Calculated properties

Formula, Symmetry, System, Theory, Computed smallest direct gap [eV], experiment
ordered Sn0.75Ge0.25O2, "P-4m2, #115", at a pressure of 10 GPa, DD-r²SCANH, 5.475, -
Na3InP2, Ibam, -, sX-LDA, 1.015, "Na3InP2 (P21/c): band gap 1.37 eV (powder, UV-Vis reflectance)"
TlLa2RbSe4, "P-6m2, #187", cell parameters taken from RbY2TlSe4, HSE, 2.818, -
Cs2SiClBr5, "I4mm, #107", -, GGA-PBEsol, 1.797, -
Hg3Mg2Se3Te2, "R3m, #160", -1.5% (0001) biaxial strain, B3PW91, 0.345, -
LaSr2NaSe4, "P2/m, #10", cell parameters taken from NaSr2LaS4, GGA-PBEsol, 1.166, -
Ga2Te3, "Imm2, #44", -, HSE03, 0.969, -
Ca4As2BrI, R-3m, -, r²SCAN0+SOC, 3.259, -